First-principles data

zircon-type BiVO₄, (100) plane strained biaxially by -0.8%
functional: HSE06
volume: 14.2 Å³ per atom
experiment: unstrained BiVO4 (I41/amd): volume 14.63 Å³/atom (diffraction)

Cr2NbWN4 (P3m1)
functional: M06-SX
density of states N(E) averaged over approximately EF ± 0.2 eV: 0.180 states/eV per atom

KRb₅Ag₂Br₄ (#12), -1.5% uniaxial deformation along [100]
functional: HSE06
average electron effective mass: 0.62 m_e

Ca₂Cu₆P₅ (#139), -2.4% (001) biaxial strain, out-of-plane dimension fixed
functional: r2SCAN+D3(BJ)
density of states N(E) averaged over approximately EF ± 0.4 eV: 0.182 states/eV per atom

C₂₀H₂₈Cl₂O₄ (#14)
functional: PBEsol+D3(BJ)
remark: doubtful: it includes the strain energy of another functional's geometry
formation energy per atom: -0.26 eV per atom

C40 CrSi2 (P6222)
functional: r2SCAN
volume: 11.6 Å³ per atom
experiment: volume 12.02 Å³/atom (diffraction)

YOI (#166)
functional: LDA
hole effective mass mh* harmonically averaged over directions: 0.673 m_e

C₁₄H₈Fe₂N₆O₄S₄ (#2), P = 4 GPa
functional: r2SCAN+D3(BJ)
net magnetic moment μ: 0.05 μB/atom

Ni₄Cd₃Al (#139)
functional: HSE06
min. optical phonon freq. at Γ (imag. as negative): 78.10 1/cm

Nb₅WCo₄ (#123)
functional: HSE06
volume: 14.4 Å³ per atom

CaCoF₅ (#12)
functional: CAM-B3LYP
calculated bandgap energy: 7.73 eV

Ba₂MnB₂O₆ (#12), ferromagnetic configuration
functional: DD-RSH-CAM
calculated bandgap energy: 6.82 eV